Task: estimate the DFT-PBE result for ZrPdSi₂ (zirconium palladium silicide) (space group P4/mmm).
Answer: V/N 15.9 A^3/atom

Q: What does Stillinger-Weber (force field) give for 4H-zinc sulphide (space group P6₃mc) ((0001) in-plane biaxial strain of +3%)?
A: The V/N is 20.3 A^3/atom.
As measured, unstrained ZnS (4-layer polytype, P63mc) has a volume of 19.81 Å³/atom (diffraction).

Q: What does DFT-PBE give for intermetallic W₃Ag (space group P2/m) ((010) in-plane biaxial strain of +3%)?
A: The a is 5.514 angstrom, the b is 4.378 angstrom, the c-axis length is 5.775 angstrom, the density ρ is 16.13 g cm⁻³, the mean nearest-neighbor separation is 2.719 angstrom and the min. W–1NN distance is 2.673 angstrom.

Task: estimate the SevenNet-0 (machine-learned potential) result for YLuO₃ (yttrium lutetium oxide) (space group R32).
Answer: shear modulus (VRH average) 63.77 GPa, Hill Young's modulus EH 167.3 GPa, C11 258.4 GPa, C12 132.7 GPa, C13 99.93 GPa and C33 181.8 GPa